Calculated properties

trigonal PbSb2O6 (P-31m, no. 162), -1.5% biaxial strain parallel to (0001); DFT (LDA); average electron effective mass 0.38 m_0
monoclinic C12H8AgN5O3 (C2, no. 5), 4 GPa; HSE06+D3(BJ); calculated smallest direct gap 2.958 eV
hexagonal W2MoCrN4 (P-6, no. 174); DFT-r2SCAN (remark: doubtful); ΔH_f -0.36 eV/atom
orthorhombic Co4Cu3Ni (Immm, no. 71); SevenNet-l3i5 (machine-learned potential); ΔH_f 0.05 eV/atom
orthorhombic BaSrRhH5 (Imm2, no. 44), uniaxial strain ε = -1.2% along [100]; MS2; strain energy 0.473 meV atom⁻¹; applied uniaxial stress (σ > 0 for tension) -0.609 GPa
monoclinic Ti6C3S2 (C2/m, no. 12), -2% biaxial strain parallel to (100); DFT-HSE06; density of states within about 0.4 eV of the Fermi energy 0.354 states/eV per atom; strain energy 10.52 meV atom⁻¹; average in-plane stress (tensile positive) -6.642 GPa
TiAg (Pm-3m); DFT-HSE06; bulk elastic modulus 104 GPa
monoclinic NbWS5 (P21/m, no. 11), using the NbWSe5 cell parameters; rev-vdW-DF2; density of states within about 0.4 eV of the Fermi energy 0.184 states/eV per atom
trigonal Mo2IrO6 (P-3m1, no. 164), 5 GPa; OFR2 (remark: not the ground state); total magnetic moment per atom 0.43 μ_B/atom
trigonal Al4NP2Sb (P3m1, no. 156), using the Ga4NP2Sb cell parameters; DFT-PBEsol; density of states within about 0.2 eV of the Fermi energy 0.147 states/eV per atom
tetragonal V5Ru4Co (P4/mmm, no. 123), ε_biax = -2.25% in the (001) plane, all other strains zero; DFT-r2SCAN; total magnetic moment per atom 0.50 μ_B/atom
tetragonal Mn5Fe2Co3 (P4/mmm, no. 123), -2% biaxial strain parallel to (100); PBEsol+DMFT; calculated band-gap energy 0.00 eV
PdCo6 (C2/m); PET-OMat-S (machine-learned potential) (remark: without LO-TO splitting); highest optical phonon frequency at Γ 249 cm⁻¹
rhombohedral Sc4Ni3In (R-3m, no. 166); DFT-HSE06; density of states within about 0.2 eV of the Fermi energy 0.471 states/eV per atom; G_Hill 38.36 GPa; Hill-averaged Young's modulus 102.1 GPa; C11 149.1 GPa; C12 87.48 GPa; C13 66.54 GPa
MgLiCuSnSTe3 (P1); SevenNet-0 (machine-learned potential) (remark: without LO-TO splitting); highest optical phonon frequency at Γ 352 cm⁻¹
C6H8N3O5Re (P-1); rVV10; atomic volume 10.1 Å³/atom [experiment: volume = 10.56 Å³/atom (292 K, diffraction)]